{"compound": "tetragonal Na2HgS2", "space_group": "I4/mmm, tetragonal", "method": "r2SCAN meta-GGA", "atomic volume [Å³ per atom]": 26}
{"compound": "Pt2IrCu3", "space_group": "P4/mmm", "method": "DFT (PBEsol)", "average DOS within approximately ±0.2 eV of the Fermi level [states/eV per atom]": 1.220, "G_Hill [GPa]": 74.47, "VRH Young's modulus [GPa]": 202.4, "c11 [GPa]": 371.5, "c12 [GPa]": 171.8, "c13 [GPa]": 207.4}
{"compound": "monoclinic Li2ScBiTe4", "space_group": "P2/m, monoclinic", "method": "rMS-RPBEl", "atomic volume [Å³ per atom]": 29}
{"compound": "trigonal GaAl2BSb4", "space_group": "P3m1, trigonal", "method": "r2SCAN meta-GGA", "remark": "without LO-TO splitting", "highest Γ-point phonon frequency [cm^-1]": 540}
{"compound": "TiV2Ir", "space_group": "F-43m", "method": "WC", "average DOS within approximately ±0.2 eV of the Fermi level [states/eV per atom]": 0.745, "average Fermi velocity [10⁵ m/s]": 3.700}
{"compound": "tetragonal AlScZr2", "space_group": "P4mm, tetragonal", "method": "DFT (PBEsol)", "c13 [GPa]": 82.01, "c33 [GPa]": 105.2, "c44 [GPa]": 54.62, "direction-averaged Drude plasma frequency [eV]": 3.925, "in-plane Drude plasma frequency [eV]": 4.349, "ħω_p,c [eV]": 2.898}
{"compound": "orthorhombic magnesium peroxide", "space_group": "Cmcm, orthorhombic", "method": "HSE06 hybrid DFT", "calculated energy gap [eV]": 3.9, "measured": "MgO2 (Pa-3): optical gap = 4.41 eV (nanostructure, UV-Vis absorption)"}
{"compound": "CuBi3O6", "space_group": "P2/m", "method": "DFT (PBEsol)", "remark": "doubtful", "static k value": 46}
{"compound": "tetragonal LuTa2Ru3", "space_group": "P4/mmm, tetragonal", "method": "PET-OMAD-S (machine-learned potential)", "G_Hill [GPa]": 77.62, "VRH Young's modulus [GPa]": 203.5, "c11 [GPa]": 335.1, "c12 [GPa]": 127.6, "c13 [GPa]": 118.6, "c33 [GPa]": 237.3}
{"compound": "cubic zirconium(IV) nitride", "method": "DFT (PBEsol)", "formation enthalpy [eV/atom]": -1.7}
{"compound": "orthorhombic In3Al2As2Bi3", "space_group": "Imm2, orthorhombic", "system": "same cell size and shape as In3Al2As2Sb3", "method": "vdW-DF3-opt1", "calculated energy gap [eV]": 0.0}
{"compound": "orthorhombic silicon carbide", "space_group": "Ama2, orthorhombic", "method": "HSE06 hybrid DFT", "calculated energy gap [eV]": 0.0, "measured": "SiC (phase not stated): band gap = 2.9 eV"}
{"compound": "cubic RhPt", "space_group": "Pm-3m, cubic", "method": "rVV10", "formation enthalpy [eV/atom]": 0.2}
{"compound": "tetragonal rubidium hexabromotellurate", "space_group": "I4/m, tetragonal", "method": "r2SCAN meta-GGA", "formation enthalpy [eV/atom]": -1.3}
{"compound": "orthorhombic Cd2PtO4", "space_group": "Pbam, orthorhombic", "method": "HSE06 hybrid DFT", "remark": "without LO-TO splitting", "highest Γ-point phonon frequency [cm^-1]": 624}
{"compound": "CuRh2Pt", "space_group": "I4/mmm", "method": "DFT-LDA", "remark": "doubtful: the average over energy may be far from the value at the Fermi level itself, and can even change the other way", "average DOS within approximately ±0.2 eV of the Fermi level [states/eV per atom]": 1.039}